Within HSE06+D3, C$_{14}$H$_4$S$_{12}$ in P-1 (at 4 GPa) is found to have an atomic volume of 13.0 A^3/atom. Measurements on C14H4S12 (P-1) at ambient pressure find a volume of 15.67 Å³/atom (292 K, diffraction).
Within SevenNet-l3i5+D3(BJ) (machine-learned potential), MgHgZnSe$_3$ in Imm2 is found to have a lowest zone-center optical phonon frequency (negative if imaginary) of 29.06 cm^-1.
IrCo$_2$CuAl$_4$ in R-3m was studied in BLYP, where its density of states within about 0.2 eV of the Fermi energy equals 0.582 states/eV per atom.
Within GGA-PBEsol, MgTi$_2$O$_4$ in Fd-3m (remark: doubtful) is found to have a formation energy of -2.89 eV/atom.
Within GGA-PBEsol, MnFe$_5$Co$_6$ in Cmmm (remark: doubtful) is found to have a formation energy of 0.04 eV/atom.
La2SbSe in Imma was studied in SevenNet-0 (machine-learned potential), where its atomic volume equals 32.0 A^3/atom.
Within SevenNet-l3i5 (machine-learned potential), CaLa2HfO6 in P-6m2 is found to have a formation energy of -3.24 eV/atom.
Within r2SCAN+rVV10, ordered Ta$_{0.5}$Nb$_{1.5}$NiSi$_2$ in Cm is found to have a density of states within about 0.2 eV of the Fermi energy of 0.240 states/eV per atom.
YH3 in Pmmn was studied in SevenNet-l3i5 (machine-learned potential), where its atomic volume equals 8.9 A^3/atom. Experiment gives YH3 (P-3c1) a volume of 9.57 Å³/atom (diffraction).
15R-ZnS (-0.75% [0001] uniaxial strain) was studied in r²SCAN, where its atomic volume equals 19.5 A^3/atom. Experiment gives unstrained ZnS (15-layer polytype, R3m) a volume of 19.85 Å³/atom (diffraction).
Zr$_2$FeN in P6$_3$/mmc was studied in GGA-PBEsol (remark: doubtful), where its magnetocrystalline anisotropy energy (positive for an easy axis) equals -0.047 meV/atom and its MCA energy density (+ easy axis, − easy plane) equals -0.529 MJ/m³.
Within HSE12s, Au$_3$VSSe$_3$ in R3m is found to have a Debye temperature Θ$_D$ from the average sound velocity of 164.9 K.